Computed values

Within LDA, Ta3WSi2 [C2] (+3.6% shear strain between [001] and [010]) is found to have a theoretical bandgap energy of 0.00 eV.
tin(II) bromide [Pnma] ((001) in-plane biaxial strain of -3.6%) was studied in HSE06@PBE, where its theoretical minimum direct band gap equals 2.965 eV. In experiments on unstrained SnBr2 (Pnma), the band gap is 3.4 eV.
Within PBE0, RbCl [Fm-3m] (on the lattice of CsCl) is found to have a theoretical minimum direct band gap of 6.469 eV. In the lab, unstrained RbCl (rock salt, Fm-3m) shows a band gap of 8.5 eV (mostly low-temperature values).
SnGeTe₂ [P4/mmm] was studied in PBE (remark: doubtful: it includes the strain energy of another functional's geometry), where its ΔE vs. R3̄m order equals 25.52 meV atom⁻¹.
HfTeF₂ [P4/mmm] was studied in TPSS (remark: without LO-TO splitting), where its maximum zone-center phonon frequency (no LO-TO splitting) equals 432 cm⁻¹.
ScBP₂ [P3̄m1] was studied in r2SCAN+rVV10, where its ρ_calc equals 3.252 g/cm³, its average nearest-neighbor distance equals 2.250 Å, its unit-cell edge length a equals 3.288 Å, its lattice parameter c equals 12.84 Å and its Sc-site bond length averaged over the 6 nearest neighbours equals 2.534 Å.
Within PBE, RuCo₂NiSi₄ [R3̄m] (uniaxially strained by -3.6% along [112̄0], zero transverse strain) is found to have an average nearest-neighbor distance of 2.372 Å, a minimum first-shell distance around Si of 2.351 Å and a first-shell Si bond distance (max.) of 2.961 Å.
Within PBE+D3(BJ), LiInPCl [R3m] is found to have an average volume per atom of 22.2 Å3/atom.
B1 magnesium sulfide was studied in PBEsol, where its shear modulus (VRH average) equals 54.95 GPa, its Young's modulus (Voigt–Reuss–Hill average) equals 133.7 GPa, its C11 equals 153.2 GPa, its C12 equals 41.09 GPa and its C44 equals 54.21 GPa.
MgTiO3 [P4mm] (on the lattice of MgHfO3) was studied in LDA, where its average nearest-neighbor distance equals 1.896 Å and its Ti-site bond length averaged over the 5 nearest neighbours equals 1.952 Å.
SrAl₂Ga₂ [P3̄m1] was studied in PET-MAD-S 1.6 (machine-learned potential), where its ΔH_f equals -0.25 eV/atom.
MgZnO₂ [P3m1] was studied in LDA, where its theoretical minimum direct band gap equals 1.969 eV. Measurements on MgZnO2 (alloy, P63mc) find a band gap of 4.5 eV (film).